Computed values

We ran r²SCAN+rVV10 on CdBr3Cl2 in P-1 and found that its average volume per atom is 29.6 Å³/atom.
When B1 LaSe is calculated with r2SCAN meta-GGA, the average volume per atom is 28.5 Å³/atom. Measurements on it find a volume of 27.65 Å³/atom (diffraction).